[HLE17] AuCsSe2Zn [Cmme], sheared by +3.38% between the [001] and [100] axes: theoretical direct gap E_g,dir = 2.734 eV
[DFT (LDA)] Cu2Al3 [P-3m1]: ΔH_f = -0.16 eV atom⁻¹
[optB88-vdW] AlBi2Ga [I-42d] (remark: without LO-TO splitting): maximum zone-center phonon frequency (no LO-TO splitting) = 272 1/cm
[DFT-HSE06] LiGaTe2 [I4/mcm] (remark: without LO-TO splitting): maximum zone-center phonon frequency (no LO-TO splitting) = 237 1/cm; vs experimental value: LiGaTe2 (I-42d): highest zone-centre phonon = 340 cm⁻¹ (Raman and infrared spectra)
[AM05] normal spinel Al2MgO4, uniaxial strain ∥ [110]: -0.8%: theoretical direct gap E_g,dir = 5.369 eV
[r²SCAN+SOC] ZrPt8 [I4/mmm]: density of states within about 0.4 eV of the Fermi energy = 0.815 states/eV per atom
[PBE0] AlGa2N4Sc [P-4m2], (110) biaxial strain, ε = -2%: theoretical E_g = 4.26 eV
[PET-OMat-S (machine-learned potential)] La2Au [R-3m] (remark: without LO-TO splitting): maximum zone-center phonon frequency (no LO-TO splitting) = 106 1/cm
[DFT-r2SCAN] Ba2WO5 [Pnma]: minimum optical phonon frequency ω_min at the Γ point (imaginary modes negative) = 36.43 1/cm, ε_∞ (isotropic average) = 4.221, long-wavelength refractive index n_∞ averaged over polarisation directions = 2.054
[DFT-r2SCAN] AlGeY [P-62m]: crystal density = 5.138 g/cc, average nearest-neighbor distance ⟨d_NN⟩ = 2.726 Å, a-axis lattice constant = 7.108 Å, c = 4.178 Å, mean distance between the yttrium site and the 11 closest atoms = 3.117 Å
[DFT-r2SCAN] CeGa6Ir2La [Amm2]: mean atomic volume = 19.4 Å3/atom
[DFT-PBEsol] HfRu3TaTi [P3m1], cell parameters taken from TiTaNbRu3: density of states within about 0.2 eV of the Fermi energy = 0.604 states/eV per atom, Drude plasma energy ħω_p averaged over directions = 4.447 eV, Drude ħω_p (ab-plane component) = 4.305 eV, ω_p ∥ c = 4.719 eV, mean ρ_0 × λ over crystal directions = 12.78 10⁻¹⁶ Ω m², ρλ perpendicular to the c-axis = 13.33 10⁻¹⁶ Ω m²
[DFT-PBEsol] ScAlN2 [P-4m2], at 4 GPa: mean atomic volume = 12.0 Å3/atom
[DFT-PBEsol] AuGa2La3 [P4/mmm]: mean atomic volume = 25.5 Å3/atom
[DFT-r2SCAN] HfO4Zr [P-4m2], P = 5 GPa: volumetric change = -2.424 %
[r²SCAN+D3(BJ)-ATM] chalcopyrite Sb2SiZn: direction-averaged hole mass m_h (harmonic mean) = 0.131 m_0
[PET-OMAD-S (machine-learned potential)] ClLiMgSe [R3m]: bulk modulus B_0 = 30 GPa
[rVV10] Hf5Mo [Cmmm], cell parameters taken from Ta5Mo: density of states within about 0.2 eV of the Fermi energy = 1.145 states/eV per atom
[DFT (LDA)] CoNi3Si8 [Pm-3m], uniaxial strain ∥ [110]: -1.5%: density of states within about 0.4 eV of the Fermi energy = 0.169 states/eV per atom, energy difference ΔE with respect to the unstrained lattice = 2.053 meV per atom, σ_uniaxial (tensile > 0) = -3.437 GPa
[DFT-PBEsol] SbTe3 [P4/mmm]: mean atomic volume = 30.8 Å3/atom
[DFT-PBEsol] CSn3 [P-3m1]: crystal density = 6.645 g/cc, average nearest-neighbor distance ⟨d_NN⟩ = 2.368 Å, a-axis lattice constant = 3.449 Å, c = 17.86 Å, avg. 1NN shell distance (Sn site) = 2.715 Å
[PET-OMat-S (machine-learned potential)] Ca2Pt2CoNiP4 [C222]: mean atomic volume = 15.7 Å3/atom
[DFT-HSE06] B2 PtAl [Pm-3m]: density of states within about 0.2 eV of the Fermi energy = 0.274 states/eV per atom, Fermi-surface average of v_F = 11.33 10⁵ m/s
[DFT-HSE06] MoP [Cmcm] (remark: without LO-TO splitting): maximum zone-center phonon frequency (no LO-TO splitting) = 455 1/cm; vs experimental value: MoP (P-6m2): highest zone-centre phonon = 409 cm⁻¹ (single crystal, Raman at room temperature)
[DFT-HSE06] O8SiSn3 [Immm]: theoretical E_g = 3.39 eV
[DFT-PBEsol] InPd3Se2Sn [R-3m] (remark: without LO-TO splitting): maximum zone-center phonon frequency (no LO-TO splitting) = 266 1/cm
[DFT-HSE06] AgIn2LiS3Se [P1]: theoretical E_g = 2.23 eV
[DFT-PBEsol] B2SSbZr4 [P-6m2]: c44 = 114.4 GPa, VRH Poisson's ratio = 0.225, polycrystalline P-wave velocity = 6.395 km s⁻¹, S-wave velocity of the polycrystalline material = 3.809 km s⁻¹, Debye temperature Θ_D from the average sound velocity = 486.1 K
[TASK] HfAl2Mn3 [P4/mmm], +5.4% shear strain between [100] and [001]: density of states within about 0.2 eV of the Fermi energy = 0.555 states/eV per atom, DOS spin polarization near E_F = -39.97 %, largest single-site spin moment (m_max) = 3.697 μ_B
[DFT-r2SCAN] Ta2TiW3 [P-3m1]: theoretical E_g = 0.00 eV
[PBEsol+DMFT] Ta2Ti2CN3 [Pm]: maximum long-time d-shell magnetic moment in the paramagnetic phase = 0.198 μ_B, maximum equal-time d-shell moment = 1.455 μ_B, m*/m_band = 1.167
[EV93] Pb2Sn2Te2SSe [Cm] (remark: doubtful): direction-averaged hole mass m_h (harmonic mean) = 0.146 m_0